AsPS4 (I-4) by GGA-PBE → minimum optical phonon frequency ω_min at the Γ point (imaginary modes negative) 18.11 cm^-1
Fe5CoPtNi (P4/mmm) by GGA-PBEsol → V/N 11.6 Å^3/atom
W3MoSe12 (P4) by PBE+D3(BJ) (remark: doubtful: the gap is so narrow that the bands may be inverted) → harmonic mean of the directional hole effective masses 0.558 m₀
CdSnI4 (C2/m) by HSE06@PBE → calculated minimum direct band gap 2.773 eV
PtPdSi2 (Pmc2_1) by LDA → D(E) averaged from about 0.4 eV below to about 0.4 eV above EF 0.261 states/eV per atom
CO2 (P6_222) by GGA-PBEsol → calculated electronic band gap 6.17 eV
MnCoPt3Ni3 (P-4m2) by MACE-MPA-0 (machine-learned potential) → V/N 13.2 Å^3/atom
PbHfO3 (I4/m) by GGA-PBE → D_calc 8.094 g/cc, mean NN distance 2.033 Å, unit-cell parameter a 13.38 Å, c-axis lattice parameter 3.974 Å, average Hf-site bond length (4 nearest neighbors) 2.015 Å
B1 AlN, ε_biax = -3% in the (001) plane, all other strains zero by PET-MAD-S 1.6+D3(BJ) (machine-learned potential) → minimum optical phonon frequency ω_min at the Γ point (imaginary modes negative) 455.7 cm^-1
Ag2GaVTe4 (I-4), +1% uniaxial strain along [001] by LDA → V/N 28.7 Å^3/atom
Cu2AgF4 (Cmmm) by r²SCAN → D(E) averaged from about 0.2 eV below to about 0.2 eV above EF 0.427 states/eV per atom, spin polarization near EF -100 %, maximum atom-resolved spin moment 0.430 Bohr magnetons
Li2O (Fm-3m), +3.6% biaxial strain in the (001) plane, other dimensions held by GW (G0W0 from PBE) → calculated electronic band gap 6.96 eV; vs expt.: unstrained Li2O (Fm-3m): band gap = 8.0 eV
AgZn (Fd-3m), on the lattice of AgCd by r²SCAN → D(E) averaged from about 0.2 eV below to about 0.2 eV above EF 0.276 states/eV per atom, ⟨vF⟩ 13.46 10⁵ m/s
FeB-type TiSi, uniaxial strain ∥ [001]: +0.75% by AM05 → calculated electronic band gap 0.00 eV; vs expt.: unstrained TiSi (Pnma): band gap = 0 eV (metallic, no gap)
SnPbTi2O6 (P4mm) by HSE → calculated minimum direct band gap 3.292 eV
CdZnSn4O10 (Amm2) by r²SCAN → V/N 13.7 Å^3/atom